Computed values

potassium gallium fluoride KGa₂F₆ (space group Fm3̄m) by r²SCAN => volume 14 Å³ per atom
LiMg2Nb3B12 (space group P6/mmm) by r²SCAN => volume 9 Å³ per atom
Mo2Zn3Ga (space group P63/mmc) by r²SCAN => volume 14 Å³ per atom
Y2Mo3O12 (space group R-3c) by r²SCAN => volume 22 Å³ per atom [expt.: Y2Mo3O12 (P-421m): volume 16.54 Å³/atom (293 K, diffraction)]
ordered Ga₀.₅Al₀.₅S (space group R3m) by r2SCAN+rVV10 => volume 22 Å³ per atom
thallium scandium sulfide TlScS₂ (space group P6₃/mmc) by r²SCAN => volume 23 Å³ per atom
Ni2GaAs (space group Pmc21) by r²SCAN => volume 13 Å³ per atom
ordered Ga₂SiAsTe₀.₅Se₁.₅ (space group P3m1) by vdW-DF3-opt2 => volume 25 Å³ per atom
tristrontium tungstate (Sr₃WO₆) (space group R3̄c) by r²SCAN => volume 16 Å³ per atom
potassium zinc cyanide (K₂Zn(CN)₄) (space group Fd3̄m) by r²SCAN => volume 22 Å³ per atom [expt.: volume 22.41 Å³/atom (diffraction)]
Ba₃Ti₃O₁₂B₂ (space group P6̄2m) by r2SCAN+rVV10 => volume 13 Å³ per atom [expt.: volume 13.03 Å³/atom (diffraction)]
CuPbGe₂O₆ (space group Pbca) by r2SCAN+U => volume 13 Å³ per atom
Sc₂IrAl intermetallic (space group F4̄3m) by r²SCAN => volume 17 Å³ per atom
TaON (space group P21/c) by r²SCAN => volume 13 Å³ per atom [expt.: TaON (C2/m): volume 13.51 Å³/atom (diffraction)]
MgCaLiNaP₂ (space group P3m1) by r²SCAN => volume 19 Å³ per atom
HfTi2Cu (space group P4/mmm) by r²SCAN => volume 17 Å³ per atom